DFT results

When ZnSiP2 (Pmn2_1) is calculated with GGA-PBE, the theoretical E_g is 0.00 eV. In experiments on ZnSiP2 (chalcopyrite, I-42d), the band gap is 2.05 eV (single crystal, 298 K, approximate value).
We ran GGA-PBE on Zr2NbRu3Si3 (Amm2) (-3% [010] uniaxial strain) and found that its theoretical E_g is 0.00 eV.
When MnRhCd2 (Fm-3m) (at 1.5 GPa) is calculated with LDA (VWN), the theoretical E_g is 0.00 eV.
We ran HSE06@PBE on W2SSe3 (P2/m) and found that its theoretical E_g is 1.24 eV.
When orthorhombic SiSe2 (-1.5% isotropic strain within the (100) plane) is calculated with HSE06@PBE, the theoretical E_g is 2.56 eV. When unstrained SiSe2 (phase not stated) is measured, the band gap is 2.4 eV.
We ran optB88-vdW on W4SSe6Te (Cm) ((100) in-plane biaxial strain of -2.25%, no out-of-plane cell relaxation) and found that its theoretical E_g is 0.91 eV.
We ran MS2 on MnFePd6 (P4/mmm) (at the lattice parameters of MnFeNi6) and found that its theoretical E_g is 0.00 eV.
We ran PBE0@PBE on In2Ga3Al3N8 (Pm) (-0.5% isotropic strain within the (100) plane) and found that its theoretical E_g is 3.33 eV.
We ran HSE06@PBE on Cs2Sn2Cl3Br3 (P4mm) (-0.8% isotropic strain within the (110) plane) and found that its theoretical E_g is 0.95 eV. In experiments on unstrained CsSnCl1.5Br1.5 (alloy, Pm-3m), the band gap is 2.26 eV (diffuse reflectance).
We ran r²SCAN+rVV10 on Ba3Ti2SnO9 (Amm2) ([001] axis strained by +2.4%, remaining dimensions unchanged) and found that its theoretical E_g is 2.79 eV.
We ran GGA-PBE on TiCo2Al2 (I4mm) (+1% [100] uniaxial strain) and found that its theoretical E_g is 0.00 eV.
We ran PBE0@PBE on Hg2SO4 (P2/c) (-3% isotropic strain within the (001) plane) and found that its theoretical E_g is 3.98 eV.
When PbGeS2 (Pmc21) (-1% uniaxial strain along [100]) is calculated with rev-vdW-DF2, the theoretical E_g is 0.98 eV.
When GaAl2P3 (I-4m2) is calculated with HSE06@PBE, the theoretical E_g is 2.27 eV.
We ran r²SCAN on a 2D sheet of ScInNb2S4Se4 (ε_biax = +4% in plane) and found that its theoretical E_g is 0.51 eV.
We ran PW91 on InGaO3 (R-3) and found that its theoretical E_g is 1.83 eV. When InGaO3 (β-Ga2O3 type, C2/m) is measured, the band gap is 3.3 eV (approximate).
When ZnGeO2 (Cmc2_1) is calculated with HSE06@PBE, the theoretical E_g is 2.39 eV.
When ZrN (Fm-3m) (at the lattice parameters of NbN) is calculated with revPBE, the theoretical E_g is 0.00 eV. Experiment gives unstrained ZrN (NaCl type, Fm-3m) a band gap of 0 eV (a metal, no gap).
We ran SCAN on Ge5C3 (Amm2) (at 5 GPa) and found that its theoretical E_g is 0.00 eV.
When WMoS2Se2 (P-6m2) is calculated with GW (G0W0@LDA) (remark: doubtful), the theoretical E_g is 0.92 eV. Experiment gives WMoS2Se2 (alloy, P63/mmc) an optical gap of 1.74 eV (nanostructure, UV-Vis absorbance).
We ran RPBE on HfSiO4 (P-4m2) and found that its theoretical E_g is 2.16 eV. Measurements on HfSiO4 (amorphous) find a band gap of 6.0 eV.
When SnSi3C2Ge2 (Pm) (+1.2% [001]/[010] shear strain) is calculated with r²SCAN, the theoretical E_g is 0.00 eV.
When GaAlO3 (Cm) (+3% isotropic strain within the (100) plane) is calculated with WC, the theoretical E_g is 2.92 eV. In the lab, GaAlO3 (alloy, R-3c) shows a band gap of 6.45 eV (film, XPS energy-loss onset).
When NaLiAsPN4 (I-4) (-0.75% [001] uniaxial strain) is calculated with LAK, the theoretical E_g is 4.88 eV.